DFT results

Calculations on CuPt-ordered Ga2PAs in R3m with MACE-MPA-0 (machine-learned potential) yield a mean atomic volume of 22.2 A^3/atom.

With HSE, we obtain for orthorhombic magnesium nickel oxide (MgNiO2) in Pmmm (-1.5% uniaxial strain along [001]) a mean atomic volume of 9.1 A^3/atom.

With PET-OMAD-S (machine-learned potential), we obtain for cubic Ba2NaIn intermetallic in Fm-3m a mean atomic volume of 39.7 A^3/atom.

With LDA, we obtain for ScNiAs in F-43m a mean atomic volume of 15.4 A^3/atom.

Calculations on rhombohedral rubidium platinum selenide (RbPt2Se3) in R-3m with LDA yield a mean atomic volume of 25.4 A^3/atom.

Calculations on tetragonal Cs2ThBr5I in I4mm with r²SCAN yield a mean atomic volume of 42.3 A^3/atom.

Calculations on CdGa2 in I41/amd with HSE yield a mean atomic volume of 20.7 A^3/atom.

Calculations on TiPO4 in Cmcm with GGA-PBEsol yield a mean atomic volume of 10.6 A^3/atom. As measured, TiPO4 (Cmcm) has a volume of 11.09 Å³/atom (diffraction).

Calculations on rhombohedral strontium zinc oxide (SrZnO2) in R-3m (at 3 GPa) with r2SCAN+D3(BJ) yield a mean atomic volume of 17.7 A^3/atom. Experimentally, SrZnO2 (Pnma) at ambient pressure has a volume of 13.90 Å³/atom (diffraction).

With HSE, we obtain for Cu2GeSe2Te in Imm2 a mean atomic volume of 23.5 A^3/atom.

With HSE, we obtain for monoclinic cesium sodium indium oxide (CsNaIn2O2) in Cm a mean atomic volume of 25.6 A^3/atom.

With SOGGA, we obtain for orthorhombic palladium copper germanide (Pd3Cu2Ge) in Cmmm a mean atomic volume of 13.3 A^3/atom.